Simulation summary

According to r²SCAN, Hf2Au3 (P4/nmm, No. 129) (remark: without LO-TO splitting) has a maximum zone-center phonon frequency (no LO-TO splitting) of 166 1/cm.
At the HSE06 level, W3NbC2Si2 (P3m1, No. 156) shows a calculated energy band gap of 0.00 eV.
In the lab, ZnSe0.5Te0.5 (alloy, F-43m) shows a band gap of 2.12 eV. According to mBEEF, Zn2TeSe (Cm) has a calculated smallest direct gap of 1.547 eV.
At the PBEsol level, MgZrAuPd (F-43m, No. 216) (remark: without LO-TO splitting) shows a maximum zone-center phonon frequency (no LO-TO splitting) of 254 1/cm.
As measured, Fe0.6Ni0.4 (alloy, Fm-3m) has a saturation moment per atom of 1.78 μB (magnetisation). At the optB86b-vdW level, Fe3Ni2 (C2/m, No. 12) shows a net magnetization of 1.72 μB/atom.
According to PBEsol, PtNiSi (P4/nmm) has a K0 of 235 GPa.
According to PBEsol+SOC, Ti2NiAg (Fm-3m, No. 225) has a D(E) averaged from about 0.2 eV below to about 0.2 eV above EF of 1.726 states/eV per atom.
At the HSE06 level, PdInSn (P42/mmc) shows a calculated energy band gap of 0.00 eV.
According to PET-OMat-S (machine-learned potential), BaAsH (P21/m, No. 11) has a K0 of 28 GPa.
At the PET-MAD-S 1.6 (machine-learned potential) level, Lu4SnN2S (P-6m2) shows a volume per atom of 17.7 Å³ per atom.
According to OFR2, Ir2NiGa (P4/mmm, No. 123) has a D(E) averaged from about 0.2 eV below to about 0.2 eV above EF of 0.771 states/eV per atom and a Fermi-surface average of vF of 3.349 10⁵ m/s.
According to WC, LiSr2AsO (P4/mmm, No. 123) has a volume per atom of 20.9 Å³ per atom.
According to PBEsol, Hg4SiGe3Te4 (P3m1, No. 156) (remark: doubtful) has a D(E) averaged from about 0.4 eV below to about 0.4 eV above EF of 0.314 states/eV per atom.
At the r2SCAN+rVV10 level, ScNiSn (F-43m, No. 216) shows a D(E) averaged from about 0.2 eV below to about 0.2 eV above EF of 0.976 states/eV per atom, a Fermi-surface average of vF of 3.139 10⁵ m/s, a Drude plasma energy ħω_p averaged over directions of 4.185 eV and an orientationally averaged ρλ figure of merit of 10.79 10⁻¹⁶ Ω m².
At the r²SCAN level, Au2HgSnSeTe3 (Cm, No. 8) (remark: doubtful: this method may have relaxed the cell to another structure than the given one) shows a formation energy per atom of -0.13 eV atom⁻¹.
In the lab, Lu2C3N6 (R32) shows a volume of 15.16 Å³/atom (293 K, diffraction). At the LDA level, Lu2C3N6 (C2/m, No. 12) shows a volume per atom of 11.4 Å³ per atom.
At the MACE-MPA-0 (machine-learned potential) level, LaSnN (P4/nmm, No. 129) shows a lowest zone-center optical phonon frequency (negative if imaginary) of 46.61 1/cm.
At the r2SCAN+D3(BJ)-ATM level, LaHfTaO6 (P42nm, No. 102) (remark: without LO-TO splitting) shows a maximum zone-center phonon frequency (no LO-TO splitting) of 822 1/cm.
At the HISS level, Mg2La2Li2Si3Ge (C2, No. 5) shows a calculated energy band gap of 0.00 eV.
At the PET-OMat-S+D3(BJ) (machine-learned potential) level, AlInGa2As3Sb (Amm2, No. 38) shows a longitudinal wave speed cL in a polycrystal of 4.402 km/s, a polycrystalline shear wave velocity of 2.459 km/s and a Debye temperature from elastic constants of 276.1 K.
In experiments on TaS2 (Fmm2), the volume is 35.06 Å³/atom (diffraction). At the r2SCAN+D3(BJ) level, TaS2 (Cm, No. 8) shows a volume per atom of 19.4 Å³ per atom.
According to HSE06, Ba3Zn (P4/mmm, No. 123) has a calculated energy band gap of 0.00 eV.
At the PBEsol level, Sc2Zn3Ge (R-3m, No. 166) shows a lowest zone-center optical phonon frequency (negative if imaginary) of 85.81 1/cm, a phonon-induced electrical resistivity parallel to the basal plane at room temperature of 28.19 uOhm cm, an e-ph resistivity at room temperature (I ∥ c) of 25.84 uOhm cm, a λe-ph of 0.358 and an electron MFP at room temperature of 5.221 nm.
At the HSE06 level, Li2MgSiSe3S (P1) shows a calculated energy band gap of 3.98 eV.